We ran GFN1-xTB (tight binding) on CGe5 (space group P3m1, #156) and found that its DOS within ~0.2 eV of E_F is 0.113 states/eV per atom.

We ran r2SCAN+D3(BJ) on Ge3O8Si (space group R-3, #148) (remark: doubtful) and found that its directionally averaged hole effective mass (harmonic mean) is 1.150 m0.

We ran MEAM (force field) on CoFeNi2 (space group Pmm2, #25) ((001) in-plane biaxial strain of -3%) and found that its mean atomic volume is 10.9 Å³/atom.

When tin ditelluride (space group P-3m1, #164) is calculated with PBE+D3(BJ), the mean atomic volume is 30.3 Å³/atom.

When InBN2 (space group P3m1) is calculated with MS2, the mean atomic volume is 10.3 Å³/atom.

When CuIr2 (space group I4/mcm, #140) is calculated with PBE, the density is 17.79 g/cm3, the mean nearest-neighbour (NN) spacing is 2.415 Å, the unit cell dimension a is 6.184 Å, the lattice parameter c is 4.372 Å and the average distance from the Ir site to its 5 nearest neighbors is 2.596 Å.

Experimentally, unstrained Mo2GaC (MAX phase, P63/mmc) has a band gap of 0 eV (a metal, no gap). We ran r2SCAN+rVV10 on Mo2GaC MAX phase (space group P63/mmc) (+2.4% biaxial strain in the (0001) plane) and found that its computed E_g is 0.00 eV.

When S3Se2Zn5 (space group R3m, #160) ([11-20], [1-100] shear strain component = +3%) is calculated with LDA, the m_e* is 0.14 m0.

We ran PET-MAD-S 1.6 (machine-learned potential) on BaO6SnSrZr (space group F-43m, #216) ((001) in-plane biaxial strain of -1%) and found that its mean atomic volume is 13.9 Å³/atom.

When C7Hf2Nb2Ta3 (space group I4mm, #107) ((001) in-plane biaxial strain of -2%) is calculated with PBEsol, the ε_zz (z normal to the (001) plane) is 0.655 %.

When Cu3Au-type HfRh3 ((001) in-plane biaxial strain of -3.6%) is calculated with SevenNet-l3i5 (machine-learned potential) (remark: without LO-TO splitting), the ω_max(Γ) is 199 cm⁻¹.

Experimentally, NaCaAsO4 (Pnma) has a = 11.486, b = 6.662, c = 5.241 Å (173 K, diffraction, on the paper's own axes). We ran PBE on NaCaAsO4 (space group Pnma) (+4.5% biaxial strain in the (001) plane) and found that its unit cell dimension a is 12.13 Å, its lattice parameter b is 7.030 Å, its lattice parameter c is 5.139 Å, its density is 3.062 g/cm3, its mean nearest-neighbour (NN) spacing is 1.923 Å and its minimum distance from O to its nearest neighbors is 1.704 Å.

When MoO8TaV (space group Cm, #8) ((010) in-plane biaxial strain of -2.25%) is calculated with PBEsol, the mean atomic volume is 12.8 Å³/atom.

When C3Ti4 (space group R-3m, #166) is calculated with PBEsol, the DOS within ~0.2 eV of E_F is 0.747 states/eV per atom.

We ran PBE on Co3Ir (space group Pmm2, #25) and found that its longest Co–neighbour distance in the first coordination sphere is 2.634 Å.

When GaInN2 (space group P-4m2, #115) (+2% uniaxial deformation along [100]) is calculated with PBE+D3(BJ), the mean atomic volume is 13.8 Å³/atom.